Experimentally, CoPt (P4/mmm) at ambient pressure has a volume of 13.34 Å³/atom (diffraction). With MEAM (force field), we obtain for L10 CoPt (space group P4/mmm) (under 6 GPa) a cell volume per atom of 13.2 Å^3/atom.